Calculated properties

crystal & symmetry & case & theory & result & lab value \\
\hline
melilite-type Ca₂Al₂GeO₇ & - & - & r2SCAN & atomic volume 12.8 Å3/atom & - \\
cubic Ir1 K2 O6 V1 (2 1 0) & Fm-3m & - & r2SCAN & vacuum work function 4.78 eV & - \\
β-rhodium(III) oxide & - & - & DD-RSH-CAM with spin-orbit coupling & calculated Eg 2.47 eV & band gap = 1.2 eV (III) \\
tetragonal manganese tetraboride & P4₂/nmc & - & r2SCAN & E_form 0.19 eV/atom & - \\
HBO2 & P21 & - & r2SCAN & maximum electromechanical coupling coefficient k_t² 7.4 %; maximum longitudinal piezoelectric strain coefficient 6.0 pC/N; piezoelectric coefficient e33 along the direction of its maximum 0.91 C/m2; maximum e31,f 0.84 C/m2; g33,max 86.6 mV m/N; max. harvester FoM e31,f²/ε 13.0 GPa & - \\
cubic Sn1 Zr3 & Pm-3m & - & r²SCAN+rVV10 & magnetic moment 0.00 μ_B/atom & - \\
Au2Al7N7 & P3m1 & - & r2SCAN & mass density 6.16 g/cc; E_hull (compound itself excluded from the hull) 120 meV/atom; cohesive energy 5.40 eV/atom; electronic DOS g(EF) 0.04 per eV per atom & - \\
hexagonal Ga1 Ni3 Te2 & P6₃/mmc & - & PBEsol & electron-phonon resistivity at 300 K 22.6 micro-ohm cm & - \\
tetragonal Al1 O4 Pt1 & I4₁md & - & r2SCAN & largest atomic magnetic moment 0.28 Bohr magnetons; volume magnetization μ0M 0.20 T; absolute spin polarisation at the Fermi level 67 %; min(E_non-FM) − EFM 19.2 meV per magnetic atom & - \\
rhombohedral Ca1 Hg1 O2 & R-3m & - & r²SCANh & atomic volume 17.2 Å3/atom & - \\
Mg3Bi2 & I-42d & temperature: 300 & r2SCAN & c-axis phonon thermal conductivity κph at T = 300 K (Boltzmann transport equation, r²SCAN meta-GGA) 1.79 W m⁻¹ K⁻¹ & Mg3Bi2 (P-3m1): thermal conductivity = 2.36 W/(m K) (in the basal plane, 300 K, less the electrons' part, PPMS thermal transport) \\
triclinic Ge2 Na2 Pd1 Rb4 S8 & P-1 & - & HSE06 & calculated Eg 2.85 eV & - \\